Calculated properties

With PBEsol, we obtain for the (10-11) surface of RhCo in R-3m (9.0 Å film) a net magnetic moment of 1.0 μB/atom.
With PBEsol, we obtain for tetragonal MnFeAl2Sn2 in P-4m2 a net magnetic moment of 0.4 μB/atom.
Calculations on a (110) slab of tetragonal NbVO4 in I4_1md (d_slab = 4.7 Å) with PBEsol yield a net magnetic moment of 0.3 μB/atom.
With rev-vdW-DF2, we obtain for an ultrathin sheet of brucite-type H2CoO2 (thickness of 3 layers) a net magnetic moment of 0.6 μB/atom.
With LDA, we obtain for Mn3Sn in P63/mmc a net magnetic moment of 1.2 μB/atom.
Calculations on an ultrathin sheet of rhombohedral MnSnCl6 in R3 (thickness of 2 layers) with PBE yield a net magnetic moment of 0.6 μB/atom.
Calculations on a (010) slab of monoclinic Nb2Cr2CN in P2_1/m (d_slab = 7.6 Å) with r2SCAN (remark: doubtful) yield a net magnetic moment of 0.3 μB/atom.
Calculations on a (100) slab of orthorhombic CdMnS2 in Pmn2_1 (d_slab = 6.1 Å) with PBEsol yield a net magnetic moment of 1.2 μB/atom.
Calculations on an ultrathin sheet of rhombohedral Ge2WCrTe6 in R3 (1-layer slab) with PBE+D3(BJ) (remark: doubtful) yield a net magnetic moment of 0.3 μB/atom.
With PBE, we obtain for a (110) slab of cubic Cs2TlFeF6 in Fm-3m (d_slab = 9.9 Å) a net magnetic moment of 0.5 μB/atom.
Calculations on a (100) slab of monoclinic Fe3Ni2 in C2/m (d_slab = 11.3 Å) with PBEsol (remark: doubtful: the cells may differ in a second way, such as a distortion that only some of them made, so their differences needn't come from the stated change) yield a net magnetic moment of 1.8 μB/atom.
With RPBE, we obtain for orthorhombic TaMoIr2Si2 in Pmc2_1 a net magnetic moment of 0.1 μB/atom.
With LDA, we obtain for a (11-20) slab of rhombohedral PtCoO2 in R-3m (d_slab = 8.4 Å) a net magnetic moment of 0.2 μB/atom.
With PBEsol, we obtain for L12 Fe3Pt a net magnetic moment of 2.1 μB/atom. Experiment gives Fe3Pt (Pm-3m) a saturation moment per atom of 2.2 μB (Cu3Au (L1_2) type, ordered, extrapolated to 0 K, magnetization).
With LDA (VWN), we obtain for tetragonal FeCu in P4/mmm a net magnetic moment of 1.2 μB/atom. Measurements on FeCu (alloy, Fm-3m) find a saturation moment per atom of 1.162 μB (0 K, saturation magnetization).
With AM05, we obtain for a (100) slab of tetragonal Ba2Mn2OSe2F2 in I4/mmm (d_slab = 8.5 Å) a net magnetic moment of 0.9 μB/atom.